Computed values

* FeTaNbO6 in P42nm: r2SCAN+U Nb-site V_zz 2.37 ×10²¹ V/m², Nb quadrupolar asymmetry parameter η_Q 0.61, absolute value of the nuclear quadrupole coupling constant of niobium 18.3 MHz, highest NQR transition frequency for Nb 2.95 MHz
* Pd5SnSi in P4/mmm: r2SCAN interband ε_2 at 0.5 eV 19, interband ε_2 at 0.75 eV 70, interband ε_2 at 1 eV 83, interband ε_2 at 1.25 eV 45, interband ε_2 at 1.5 eV 34, interband ε_2 at 2 eV 20
* ZrSe2Cl12 in Fdd2: r2SCAN+rVV10 band gap pressure coefficient 19.6 meV/GPa, calculated V(dE_g/dV) -0.26 eV, calculated V(∂E_g^dir/∂V) -0.24 eV, B 13.4 GPa
* ScPd6Pt in P4/mmm: r2SCAN mean Sc Bader volume 9.7 Å³, mean Pd Bader volume 16.0 Å³, mean Pt Bader volume 17.3 Å³
* Sr2TeSe in R3m: r2SCAN+rVV10 hole effective mass in the ab plane 0.79 mₑ, effective hole mass along the crystallographic c axis 3.2 mₑ
* BaCuRuF7 in Cc: r2SCAN hull distance 39 meV atom⁻¹, atomisation energy per atom 4.42 eV per atom, density ρ 5.40 g cm⁻³
* Y3HfPd12 in P4/mmm: r2SCAN interband ε_2 at 0.5 eV 16, interband ε_2 at 0.75 eV 6.0, interband ε_2 at 1 eV 7.9, interband ε_2 at 1.25 eV 6.1, interband ε_2 at 1.5 eV 5.3, interband ε_2 at 2 eV 21
* Y2PtAl3 in P63/mmc: r2SCAN R(450 nm) 45 %, R(550 nm) 55 %, R(633 nm) 49 %, R(650 nm) 47 %
* SrNi4Si4 in P42/nmc: r2SCAN average Bader charge of Sr 1.34 e, average Bader charge of Ni -0.45 e, average Bader charge of Si 0.11 e
* C8H5LiO4 in P21/c: r2SCAN+rVV10 average Bader charge of Li 0.91 e, average Bader charge of H 0.20 e, average Bader charge of C 0.41 e, average Bader charge of O -1.30 e
* MgHfPd2Cu2Al2 in P-4m2: r2SCAN formation energy -0.5 eV per atom
* Li3Bi2NpSe6 in C2/m: r2SCAN shifted to the HSE06 gap calculated energy difference ΔE (absorption onset minus band gap) 0.35 eV, energy at which direct absorption first reaches 10 per micrometre 3.36 eV, absorption coefficient at 589 nm from direct transitions 0.00 per μm, limiting efficiency of a 0.5-micrometre-thick solar cell based on the direct absorption spectrum 10.7 %
* Sr2Am(PO4)2 in R-3m: r2SCAN formation energy -3.1 eV per atom
* La3GaOS5 in Pnma: HSE06 calculated direct band gap 2.01 eV, calculated energy gap including spin-orbit interaction 2.01 eV [lab value: band gap 2.3 eV (diffuse reflectance)]
* MgInSb in Pnma: r2SCAN+rVV10 electron effective mass m_e* along the c direction 0.15 mₑ, effective electron mass in the a direction 0.23 mₑ, electron effective mass along the b axis 0.32 mₑ
* Li2MnTi2S6 in C2/m: r2SCAN hull distance 12 meV atom⁻¹, atomisation energy per atom 4.49 eV per atom, density ρ 3.01 g cm⁻³